When Ti2Pt2InBi (space group I-42d) is calculated with HISS, the calculated band gap is 1.2 eV. When Ni5SiAs (space group #123) is calculated with rev-vdW-DF2, the calculated band gap is 0.0 eV. We ran HSE06 on CoSn4 (space group I41/acd) and found that its calculated band gap is 0.0 eV. We ran HSE06 on NbWMo4 (space group Cmm2) and found that its calculated band gap is 0.0 eV. When a 2D sheet of ReWSe4 is calculated with LDA, the calculated band gap is 0.0 eV. We ran HSE06 on the (110) surface of TiMoAl4 (space group Imma) (8.2 Å film) and found that its calculated band gap is 0.0 eV. We ran HSE06 on the (001) face of CuI2Br (space group #11) (10.3 Å thick layer) and found that its calculated band gap is 0.7 eV. We ran HSE06 on the (010) face of SnPbSSe (space group #8) (4.2 Å thick layer) and found that its calculated band gap is 1.9 eV. We ran PBEsol on ZrY2Sb3 (space group #139) and found that its calculated band gap is 0.0 eV. When a (10-10) slab of Zn6Pt3Sr2 (about 13 Å thick, orientation given in the ordered crystal's axes, with palladium in place of the outermost platinum) is calculated with HSE06, the calculated band gap is 0.0 eV. We ran HSE06+D3(BJ) on ZrTe (space group P4/nmm) and found that its calculated band gap is 0.0 eV. We ran HSEsol on Zr3SSe5 (space group #157) and found that its calculated band gap is 1.1 eV. We ran PBEsol on zircon-type VScO4 (space group #141) and found that its calculated band gap is 2.6 eV. Experimentally, it has an optical gap of 3.49 eV (77 K, lowest band of the luminescence excitation spectrum). When the (001) face of CuAg8 (space group #2) (18.3 Å thick layer) is calculated with r2SCAN, the calculated band gap is 0.0 eV. When the (001) face of AgHfSc (space group #62) (6.0 Å thick layer) is calculated with HSE06, the calculated band gap is 0.0 eV. When ZnSr2La2 (space group #69) is calculated with PBEsol, the calculated band gap is 0.0 eV. We ran r2SCAN on the (100) face of PbCa4Te5 (space group #139) (6.7 Å thick layer) (remark: doubtful: the gap is so narrow that the bands may be crossed or inverted) and found that its calculated band gap is 0.1 eV. We ran r2SCAN+SOC on the (110) face of ZnAg2Ca3 (space group #123) (7.7 Å thick layer) and found that its calculated band gap is 0.0 eV. When a 2D sheet of CaSb2O4 (space group #12) (1-layer) is calculated with HSE06+D3(BJ), the calculated band gap is 4.1 eV. When the (001) face of PdTeI (space group #131) (11.2 Å thick layer) is calculated with HSE12, the calculated band gap is 0.5 eV. We ran HSE06 on BaNCOI (space group #62) and found that its calculated band gap is 5.7 eV. When the (110) face of WNbO4 (space group #109) (7.3 Å thick layer) is calculated with r2SCAN+rVV10, the calculated band gap is 0.0 eV. We ran TASK on the (110) face of zinc-blende BePo (6.2 Å thick layer) and found that its calculated band gap is 1.9 eV. We ran HSE06 on the (101) face of β-CdAg2I4 (space group #121) (17.0 Å thick layer) and found that its calculated band gap is 3.2 eV.